crystal, symmetry, system, theory, remark, net moment [μB/atom], experiment
Ta2Co3Ru intermetallic, No. 166, -, mBEEF, doubtful, 0.77, -
L12 Ni3Mn, Pm-3m, -, HSE06, -, 1.44, "saturation moment per atom 1.1 μB (Cu3Au type, 0 K, ordered state)"
Ni2MnFe intermetallic, No. 47, 3 + 3 superlattice, PBEsol, doubtful, 1.07, -
VGd2AsO8, No. 51, 2 + 2 superlattice, PBEsol+U, -, 1.17, -
NiAuAg2, R3m, -, LDA, -, 0.04, -
Cs2MoBr6 (cesium molybdenum bromide), No. 164, -, r2SCAN, -, 0.22, -
Ni6MnBi, R-3m, 2 + 2 superlattice, optPBE-vdW, -, 0.61, -
CoLaSiP, No. 129, -, PBEsol, -, 0.08, -
Pd4Mn2SiGe, No. 38, 1 + 1 superlattice, PBEsol, -, 1.02, -
Nd2MnReGe2 (neodymium manganese rhenium germanide), No. 115, 1 + 1 superlattice, r2SCAN, doubtful: the cell isn't fully relaxed, 1.88, -
CrHfCN, Pmma, 2 + 2 superlattice, LDA, -, 0.41, -
Fe2Co2PtNi, P6/mmm, 2 + 2 superlattice, r2SCAN, -, 1.77, -
CoIrAl2 intermetallic, No. 123, 2 + 2 superlattice, HSE06, -, 0.12, -
Nb2Mo4Co3Ru3 intermetallic, No. 25, 2 + 2 superlattice, r2SCAN, -, 0.26, -
Mn2CoIn intermetallic, No. 216, -, HSE06, not the ground state, 2.47, "saturation moment per atom 0.475 μB (polycrystal, 5 K, SQUID)"
Sr2FeRuO6 (strontium iron ruthenium oxide), No. 225, -, PBEsol+U, -, 0.71, -